| Compound | Space group | System | Theory | Remark | Result | experimental value |
|---|---|---|---|---|---|---|
| In2TeO6 | P321 | - | G0W0 from r2SCAN | - | calculated smallest direct gap from G₀W₀, neglecting the electron–hole interaction 3.74 eV | - |
| barium bromoiodide | #62 | - | a model fitted to full electron-phonon transport (PBEsol, on bands fitted to HSE06's, with spin-orbit coupling) | - | maximum p-type power factor (direction-averaged, from a model fitted to full matrix elements) 1.7 μW/(cm K²); maximum n-type power factor (direction-averaged, from a model fitted to full matrix elements) 2.1 μW/(cm K²) | - |
| Sc5In2Bi2 | Cmce | - | r2SCAN+rVV10 | - | median-to-maximum ratio of the plasma frequencies along the three principal axes 0.93; solar absorptivity of a planar surface 51 %; luminous transmittance in daylight (200 nm film) 0.00 %; −ε′/ε″ (555 nm) 0.00; optical reflectivity at a wavelength of 555 nm 41 %; absolute reflectance anisotropy between polarizations at 555 nm 8 points | - |
| antimony sulfide | #62 | - | strained cells' levels (r2SCAN, without spin-orbit coupling) | - | deformation potential constant for holes 3.4 eV | - |
| lithium chromium molybdenum oxide LiCrMo2O8 | #2 | - | r2SCAN+U | - | net spin moment 0.0 μB/atom | - |
| ordered Mg0.75Hg0.25Te | #160 | temperature: 300, bands: hse06, carriers: electrons, doping: 19 | perturbation theory (r2SCAN) | - | high-frequency dielectric constant used as input to AMSET 6.4 | - |
| lead tin telluride Pb3SnTe4 | #123 | - | HSE | without spin-orbit coupling | calculated E_gap 0.7 eV | - |
| eta-W4Co2C | - | - | r²SCAN | - | mean atomic volume 13 Å³/atom | - |
| anti-CdI2-type silver subfluoride | - | - | r²SCAN | - | net spin moment 0.0 μB/atom | - |
| K2SiN2 | #72 | - | r²SCAN | - | calculated E_gap 2.6 eV | - |
| strontium lanthanum silicide Sr2LaSi4 | #71 | - | r²SCAN | - | formation energy from the elements -0.6 eV per atom | - |
| tetradymite-type Hf2PTe2 | - | - | the Boltzmann equation for a metal (on r2SCAN's electron-phonon coupling, with PBEsol's spin-orbit correction) | - | r2SCAN electron mean free path at 300 K, including any spin-orbit correction 5.3 nm; ρ_ph(300 K) 46.71 micro-ohm cm; r2SCAN resistivity of a square wire of width 8 nm at 300 K, including any spin-orbit correction 47.8 micro-ohm cm; τ_Drude (300 K, r2SCAN, SOC-corrected where applicable) 8.0 fs; resistivity anisotropy ρ_max/ρ_min (r2SCAN, with any spin-orbit correction) 8.99; electrical resistivity due to phonon scattering at 300 K in the direction of highest conductivity (r²SCAN plus any spin-orbit coupling correction) 32.87 micro-ohm cm | - |
| Hf6ON2 | #162 | - | the Boltzmann equation for a metal (r2SCAN, scaled by Ziman's formula, with PBEsol's spin-orbit correction) | - | ρ_ph(77 K) from Ziman's resistivity formula 18.91 micro-ohm cm | - |
| intermetallic Sr3Cu4Zn4 | #71 | - | r²SCAN | - | mean atomic volume 21 Å³/atom | - |
| Er3Fe5O12 | Ia-3d | - | r²SCAN | - | bulk modulus K 172 GPa | - |
| CeVO4Cl | #12 | - | r2SCAN+U | - | calculated E_gap 1.4 eV | - |
| intermetallic HfBeBi | #63 | - | r2SCAN+rVV10 | - | plasma energy along the a direction 3.17 eV; intraband plasma frequency for b-axis polarisation 1.76 eV; Drude plasma frequency for E ∥ c 6.19 eV; maximum plasma frequency over all directions 6.19 eV | - |
| rubidium calcium arsenide RbCaAs | #194 | temperature: 900, bands: hse06, carriers: holes, doping: 19 | phonons at Γ and the response to a field (r2SCAN+rVV10) | - | relative permittivity ε_r (static, AMSET input) 25.0; effective PO phonon energy ħω_PO 23 meV | - |
| lutetium bismuth oxide LuBiO3 | #161 | - | an independent-particle absorption spectrum (r2SCAN, shifted to HSE06's gap) | - | calculated absorption onset relative to the band gap 0.22 eV; Δn at 589 nm 0.018; RI at 589 nm 2.21 | - |
| T2-MgAl2C2 | - | - | PBEsol, with the gap widened to HSE06's | - | electronic dielectric constant with a scissor shift to the HSE06 band gap 7.2; static dielectric constant with the band gap corrected to the HSE06 value 20.5 | - |
| Pb4SiS6 | #9 | wavelength: 1550 | crystal optics for second-harmonic generation (r2SCAN+rVV10's bands, shifted to HSE06's gap) | - | SHG walk-off angle (best PM direction, 1550 nm fundamental) 1.6 degrees; Δn at 1550 nm 0.144; shortest phase-matched second-harmonic wavelength 692 nm | - |
| Sr2Ga3Sn | P6/mmm | - | r2SCAN, for the best-conducting or the mean polarisation | above a zero of ε1 at 0.99 eV that is too damped to count | ħω_p of the lowest plasmon (most conductive polarisation or polarisation average) 12.10 eV | - |
| Li2Ta4O11 | R-3c | (11-20) surface | r²SCAN | - | γ_surf 1.1 J/m² | - |
| Ag2GaBSe4 | #82 | - | DD-r2SCANH with spin-orbit coupling | - | calculated E_gap 2.0 eV | - |
| KBa4Sb3O | #140 | - | r²SCAN | - | bulk modulus K 27 GPa | - |
| intermetallic TaNb2Mo2 | #63 | - | r2SCAN, with independent particles | - | film extinction coefficient at 193 nm 3.06; real part of the film's complex refractive index at 193 nm 0.99; film thickness required to reach an optical density of 3 at 193 nm 36 nm | - |
| zincblende indium phosphide | - | - | PBEsol, with HSE06's band energies | - | acoustic-phonon contribution to the hole resistivity, to the nearest 5% 25 %; hole momentum relaxation time 69 fs; hole mobility μ_h along the most favorable axis, calculated with full matrix elements 220 cm2/V·s; absolute value of the Seebeck coefficient S at p = 10¹⁸ cm⁻³ (p-type, same model) 440 uV/K; density of states effective mass m*_d of holes from HSE06 bands 0.87 mₑ; μ_W for holes 180 cm2/V·s | - |
| intermetallic LaHgSn2(111) slab | #123 | - | r²SCAN | - | vacuum work function 3.7 eV | - |
| vanadium nitride | #225 | - | GGA-PBEsol | - | bulk modulus K 346 GPa | VN (Fm-3m): bulk modulus = 267.7 GPa (film, from elastic constants measured by line-focus acoustic microscopy) |
| MgBe2Te3 | Cmc21 | - | r2SCAN+rVV10 | - | mean atomic volume 26 Å³/atom | - |
| 2H-cuprous aluminate | - | - | r²SCAN | - | calculated E_gap 2.3 eV | - |
| calcium cobalt oxide Ca3Co2O6 | #167 | - | r²SCAN | - | shear modulus μ 65 GPa; Young modulus 171 GPa | - |